Computed values

When defect stannite ZnIn₂Se₄ is calculated with HSE06, the computed Eg^dir is 1.802 eV. Experiment gives ZnIn2Se4 (I-42m) a band gap of 1.82 eV (film, 293 K, optical absorption).
When Mg2 O4 Si1 (P3̄m1, #164) is calculated with evGW0@r²SCAN, the computed electronic band gap is 8.08 eV. Measurements on Mg2 O4 Si1 (forsterite, Pnma) find a band gap of 7.8 eV.
When Fe4Ga4SiGe (C2/m) is calculated with r2SCAN (remark: not the ground state), the net spin moment is 0.80 μB per atom.
When Ag2 In1 (Cmcm, #63) (-1.5% (001) biaxial strain) is calculated with SevenNet-0 (machine-learned potential), the E_strained − E_unstrained is 1.620 meV/atom and the mean in-plane stress σ∥ (positive = tensile) is -0.890 GPa.